Formula & Symmetry & System & Method & Remark & Result & measured \\
\hline
ordered Mg$_{0.6}$Zn$_{0.4}$O & #12 & - & PBE+D3 & - & calculated smallest direct gap 2.610 eV & - \\
(101)-oriented AgAu surface & #123 & film 9.4 angstroms in thickness & DFT-PBE & - & calculated electronic band gap 0.00 eV & - \\
(001)-oriented HfTa$_2$C$_3$ surface & #71 & film 4.8 angstroms in thickness & PET-MAD-S 1.6 (machine-learned potential) & - & surface formation energy 4.09 J/m^2 & - \\
PbSe & - & (110) film, about 15 Å thick, with Cd for the outermost Pb & LAK & - & electron affinity (EA) 4.55 eV & - \\
ThCr2Si2 & I4/mmm & Zr substituting for Th, 1 in 5 & DFT-PBEsol & - & unit-cell parameter a 3.951 Å; length of lattice vector c 10.43 Å; mean dopant-site bond length (CN = 16) 3.141 Å; per-atom volume change ΔV/V$_0$ -2.956 % & - \\
ordered Al$_{0.25}$In$_{0.75}$As$_{0.25}$Sb$_{0.75}$ & #38 & - & DFT-PBEsol & - & atomic volume 31.5 Å3/atom & - \\
(110)-oriented ScAg$_2$Al surface & #225 & film 6.9 angstroms in thickness & DFT-PBEsol & - & mean NN distance 2.774 Å; film thickness measured between the outermost atomic centers 4.806 Å; minimum interatomic distance 2.736 Å & - \\
ordered Mg$_2$Hf$_{0.5}$Ti$_{0.5}$O$_4$ & #12 & neutral Ti$_\text{Mg}$ (4-fold site), 28-site supercell & r²SCAN+D3(BJ)-ATM & - & calculated width of the largest electronic gap close to E$_F$ 3.107 eV; calculated E$_{LUMO}$ − E$_{HOMO}$ 0.000 eV & - \\
Li3N & P6/mmm & C substituting for N, under +1% of biaxial strain in the (0001) plane, 1 in 8 & PBE+D3 & - & total magnetic moment per cell 1 Bohr magnetons; highest spin moment of any atom 0.403 Bohr magnetons & - \\
Mo3Al2C & P4132 & B substituting for C, 1 in 4 & DFT-PBEsol & - & density of states within about 0.4 eV of the Fermi energy 0.629 states/eV per atom & - \\
ordered In$_{0.5}$Ga$_{0.5}$P & #31 & Fe$_\text{Ga}$, substitution level 1/8 & r²SCAN+rVV10 & - & total magnetic moment per cell 5 Bohr magnetons; highest spin moment of any atom 3.470 Bohr magnetons & - \\
PtPdNi2Si3Ge & Pm & - & SCAN & doubtful: it includes the strain energy of another functional's geometry & ΔE$_{mix}$ vs. Pm PtPdNi$_2$Si$_4$ and Pm PtPdNi$_2$Ge$_4$ -0.403 meV atom⁻¹ & - \\
Ag (metallic silver) & #166 & (11$\bar{2}$0) surface, film 4.3 angstroms in thickness & DFT-r2SCAN & - & workfunction 4.29 eV & Ag (Fm-3m): work function 4.52 eV \\
Nb$_2$C (niobium hemicarbide) & #164 & (11$\bar{2}$0) surface, film 4.7 angstroms in thickness & SevenNet-l3i5 (machine-learned potential) & - & surface formation energy 2.70 J/m^2 & - \\
MnO & R-3m & - & PBE+U & - & highest spin moment of any atom 4.510 Bohr magnetons & ordered moment 4.7 μB (NaCl type, rhombohedrally distorted, for Mn) \\
Ce$_2$NAs & - & thin (11$\bar{2}$0)-oriented layer, ~8 Å thick, indexed on the ordered crystal's axes & DFT-PBEsol & - & density of states within about 0.2 eV of the Fermi energy 2.971 states/eV per atom & - \\
zinc blende silver monoiodide & - & - & DFT-PBEsol & doubtful & direction-averaged optical dielectric constant 5.551; long-wavelength refractive index n$_∞$ averaged over polarisation directions 2.356 & electronic permittivity 4.9 (zincblende), refractive index 2.22 (sphalerite, at 589 nm) \\
Co (cobalt metal) & - & thin (111)-oriented layer, thickness ≈ 8 Å & DFT-PBE & - & workfunction 5.04 eV & - \\
BaSnS$_2$ & #14 & - & DFT-PBE & - & formation energy per atom -1.32 eV atom⁻¹ & - \\
InSe & R3m & sheet, 2 layers & DFT (LDA) & - & cleavage energy 0.17 J/m^2 & - \\
ordered WSe$_{0.5}$Te$_{1.5}$ & #156 & Sb$_\text{Te}$ (site 2 of 3), substitution level 1/12 & MACE-MPA-0 (machine-learned potential) & doubtful: it includes the strain energy of another functional's geometry & substitution energy E$_{sub}$ 0.88 eV & - \\
Sb$_2$Te$_3$ (diantimony tritelluride) & #166 & ultrathin sheet, 3-layer & PBE+D3(BJ) & - & E$_{vac}$ − E$_{VBM}$ 4.54 eV & - \\
NbMoS$_3$Se & #156 & Cl$_\text{S}$ (site 2 of 6), 5.56% Cl doping & optB88-vdW & - & density of states within about 0.4 eV of the Fermi energy 0.478 states/eV per atom & - \\
ThBiSe & #129 & Zr$_\text{Th}$, substitution level 1/8 & r²SCAN+SOC & doubtful & density of states within about 0.4 eV of the Fermi energy 0.566 states/eV per atom & - \\
CaF$_2$ (calcium difluoride) & #225 & (111) surface, film 9.4 angstroms in thickness & DFT-PBE & - & calculated smallest direct gap 6.807 eV & bulk CaF2 (Fm-3m): smallest direct gap 12.1 eV (far-UV reflectance) \\
SnSTe & #156 & ultrathin sheet, 1L & PBEsol+D3 & - & density of states within about 0.2 eV of the Fermi energy 0.383 states/eV per atom & - \\
Mo3Al3SiGe2 & C2 & - & LAK & doubtful: it includes the strain energy of another functional's geometry & ΔE$_{mix}$ vs. P3212 MoAlGe and P3212 MoAlSi 3.235 meV atom⁻¹ & - \\
(11$\bar{2}$0)-oriented hexagonal zinc telluride surface & #186 & film 8.7 angstroms in thickness & TPSS & - & E$_{vac}$ − E$_{VBM}$ 5.43 eV & ZnTe (phase not stated): ionisation energy 5.76 eV (photothreshold) \\
Ca3PbI8 & P-3m1 & - & PET-MAD-S 1.6+D3(BJ) (machine-learned potential) & - & atomic volume 40.5 Å3/atom & - \\
(100)-oriented Sc$_3$In$_2$AlN$_6$ surface & #12 & film 20.3 angstroms in thickness & DFT-PBE & - & E$_{vac}$ − E$_{VBM}$ 3.85 eV & - \\
HfSeTe & P3m1 & sheet, 1 layer & DFT (LDA) & - & workfunction 5.05 eV & - \\
ordered Mg$_{0.4}$Zn$_{0.6}$O & #8 & Fe$_\text{Zn}$ (site 2 of 3), substitution level 1/9 & DFT-PBE & doubtful: the moment doesn't fit the electron count, so bands are partly filled on this k-mesh & calculated width of the largest electronic gap close to E$_F$ 0.824 eV; calculated E$_{LUMO}$ − E$_{HOMO}$ 0.000 eV & Mg0.4Zn0.6O (alloy, wurtzite, P63mc): optical gap 4.35 eV (film, 298 K, approximate, excitonic absorption edge, barrier layers, optical transmittance) \\